Calculated properties

Compound; Symmetry; System; Functional; Remark; Result; experiment
NaAuF4; I4/mcm, No. 140; -; HSE06; without LO-TO splitting; top zone-centre optical mode 596 1/cm; -
Ti3Ru4Cu; R-3m, No. 166; using the Ti3Ru4Al cell parameters; HSE06; -; electronic DOS in a window of about ±0.2 eV centered on the Fermi energy 0.414 states/eV per atom; -
MgHg2ZnSe4; R3m, No. 160; -; GAM; without LO-TO splitting; top zone-centre optical mode 270 1/cm; -
Al2AsSb; P3m1, No. 156; -0.5% equibiaxial strain in (0001); r2SCAN; -; ε⊥ (normal to the (0001) plane) 0.216 %; -
SrPbMgO2ICl; Cm, No. 8; -; r2SCAN; -; harmonic mean of the directional hole effective masses 1.096 m_0; -
MgIr2In; P4/mmm; -; vdW-DF2; -; volume 17.4 Å^3/atom; -
Cs2ZrCl4Br2; C2/m; -; PBEsol; doubtful; harmonic mean of the directional hole effective masses 3.017 m_0; -
CuO; P42/mmc, No. 131; -; r2SCAN; -; "density ρ 6.153 g/cm^3; avg. NN distance rNN 1.933 Å; lattice constant a 2.895 Å; c 5.123 Å; avg. NN distance at the Cu site (4 neighbors) 1.933 Å"; CuO (C2/c): density 6.45 g/cm³ (298 K)
InGa2B2Bi5; R3m, No. 160; -; PBEsol; -; compression modulus 49 GPa; -
AlIn3SbAs3; Pm, No. 6; -; r2SCAN; -; volume 28.5 Å^3/atom; -
Cd2Zn2SeTe3; P3m1, No. 156; -; PET-OMat-S (machine-learned potential); -; compression modulus 39 GPa; -
CuTlSe2; I-42d; -; PBEsol; -; volume 25.2 Å^3/atom; volume 24.81 Å³/atom (diffraction)
Ag2In; Cmcm; -; r2SCAN+rVV10; -; volume 18.5 Å^3/atom; -
wurtzite BAs; P63mc; -4.5% uniaxial strain along [0001], other dimensions held; r2SCAN; -; calculated electronic band gap 0.97 eV; unstrained BAs (F-43m): band gap 1.8 eV (approximate value)
ScIn2AlN4; Amm2; -; MVS; -; CBM effective mass 0.23 m_0; -
LuAuSSe; R-3m, No. 166; -; PBEsol; doubtful; "relative permittivity εr (electronic contribution, averaged over directions) 11.98; mean long-wavelength refractive index 3.462"; -
Ga5AlP6; C222, No. 21; -; r2SCAN0; -; calculated electronic band gap 3.04 eV; -
LaY; P4/mmm, No. 123; -; PBEsol; -; compression modulus 34 GPa; -
VTa5Pt2; P-4m2, No. 115; -; LAK; -; heat of formation -0.48 eV atom⁻¹; -
half-Heusler HfPtGe; -; -; PBEsol; -; heat of formation -0.98 eV atom⁻¹; -
HgIn2TeSe3; Cm, No. 8; -; HSE12; -; "harmonic mean of the directional hole effective masses 0.314 m_0; Voigt–Reuss–Hill shear modulus 16.78 GPa; isotropic Young's modulus in the Voigt–Reuss–Hill (VRH) scheme 42.92 GPa; maximum zone-centre phonon frequency ω_max of the modelled cell 208.2 1/cm; enthalpy of mixing ΔH_mix from the P-42m end members HgIn2Se4 and HgIn2Te4 4.891 meV/atom; isotropic Poisson ratio (VRH) 0.279"; -
Y4HfRu; P4/mmm, No. 123; -; r2SCAN; -; ρλ product along [001] 21.10 10⁻¹⁶ Ω m²; -
MoW3Ir2Ni2; Fmm2, No. 42; -; MACE-MPA-0 (machine-learned potential); -; "Voigt–Reuss–Hill shear modulus 122.7 GPa; isotropic Young's modulus in the Voigt–Reuss–Hill (VRH) scheme 324.7 GPa; maximum zone-centre phonon frequency ω_max of the modelled cell 189.0 1/cm; enthalpy of mixing ΔH_mix from the Pmmm end members Mo2IrNi and W2IrNi -1.289 meV/atom; isotropic Poisson ratio (VRH) 0.323; polycrystalline longitudinal sound velocity 5.284 km/s"; -
Ti2Rh; I4/mmm, No. 139; -; MS-B86bl; -; "electronic DOS in a window of about ±0.2 eV centered on the Fermi energy 0.435 states/eV per atom; mean Fermi velocity ⟨vF⟩ 4.250 10⁵ m/s"; -
Ti2RhAl8; P4/mmm, No. 123; -; PBEsol; -; "lowest optical phonon frequency at Γ (imaginary shown as negative) 125.1 1/cm; basal-plane resistivity due to electron-phonon scattering at 300 K 17.08 μΩ-cm; phonon contribution to the c-axis resistivity at 300 K 35.82 μΩ-cm; λ 0.339; average distance an electron travels between collisions at 300 K 8.935 nm"; -
CoInSb; F-43m, No. 216; -; HSE06; -; "electronic DOS in a window of about ±0.2 eV centered on the Fermi energy 0.473 states/eV per atom; mean Fermi velocity ⟨vF⟩ 6.895 10⁵ m/s"; -
Ba2SrAg; P4mm, No. 99; using the Ba2SrZn cell parameters; vdW-DF3-opt2; -; "electronic DOS in a window of about ±0.2 eV centered on the Fermi energy 1.012 states/eV per atom; mean Fermi velocity ⟨vF⟩ 3.042 10⁵ m/s"; -
Cr2W; Fmmm; -; PBEsol; -; calculated electronic band gap 0.00 eV; -
Cs2CdS2; Ibam; -1.6% biaxial strain in the (010) plane; HSE06; -; calculated direct gap Eg,dir 3.466 eV; -
Ni4CuAgAl6; C2/m, No. 12; -; PET-OMat-S (machine-learned potential); -; volume 12.9 Å^3/atom; -
Nb5Ta; C2/m, No. 12; -; r2SCAN+SOC; -; electronic DOS in a window of about ±0.2 eV centered on the Fermi energy 1.423 states/eV per atom; -
FeB; P-6m2, No. 187; -; PET-OMAD-S (machine-learned potential); -; lowest optical phonon frequency at Γ (imaginary shown as negative) 543.7 1/cm; -